compound & symmetry & functional & cell volume per atom [A^3/atom] & lab value \\
\hline
Li2Tl & Cmcm & r2SCAN meta-GGA & 18.9 & - \\
RhIr & Fd-3m & r2SCAN meta-GGA & 14.0 & - \\
SnMgSrS₄ & #82 & r2SCAN meta-GGA & 26.0 & - \\
Th₂BaSe₄S₂ & #71 & r2SCAN+rVV10 & 27.5 & - \\
ZnPtLiSb & #216 & r2SCAN meta-GGA & 16.3 & - \\
K2NiF4-type CdCs₂Cl₄ & - & r2SCAN+rVV10 & 33.0 & volume = 33.36 Å³/atom (diffraction) \\
Zn₄CuPS₃ & #156 & r2SCAN meta-GGA & 18.6 & - \\
Sn₂NaF₅ & #139 & r2SCAN+rVV10 & 15.5 & Sn2NaF5 (P42/nbc): volume = 17.40 Å³/atom (diffraction) \\
Al₇LiSi₂N₁₀ & #4 & r2SCAN meta-GGA & 10.1 & - \\
SrCo2PtO6 & C2/m & r2SCAN meta-GGA & 12.7 & - \\
In₃AsSe₃ & #8 & r2SCAN+rVV10 & 28.5 & - \\
Bi₂TlNaSe₄ & #166 & r2SCAN meta-GGA & 28.6 & - \\
Sr2AuH2I & P4mm & r2SCAN meta-GGA & 23.4 & - \\
HfTi2N3 & Immm & r2SCAN meta-GGA & 10.3 & - \\
LuNa₂O₂ & #166 & r2SCAN+rVV10 & 16.7 & - \\
CaCu5-type Ni₅Y & - & r2SCAN meta-GGA & 13.2 & volume = 13.58 Å³/atom (diffraction) \\